Calculated properties

crystal & symmetry & method & compression modulus [GPa] & lab value \\
\hline
rhombohedral Cd2SrTeO6 & #148 & MACE-MPA-0+D3(BJ) (machine-learned potential) & 107 & - \\
triclinic BaB2ZrS3O3 & #1 & hybrid DFT (HSE06) & 52 & - \\
orthorhombic PtIrFeV & #47 & MACE-MPA-0 (machine-learned potential) & 252 & - \\
gamma-copper(I) bromide & - & DFT (PBEsol) & 54 & bulk modulus = 36.6 GPa (powder, high-pressure neutron diffraction) \\
tetragonal hafnium silicon selenide & #129 & DFT (PBEsol) & 125 & - \\
rhombohedral ReLi2Cl6 & #148 & rVV10 & 20 & - \\
stannite copper cadmium germanium selenide & - & PET-OMAD-S (machine-learned potential) & 63 & - \\
Ca2Mg3Cu & R-3m & PET-OMAD-S (machine-learned potential) & 34 & - \\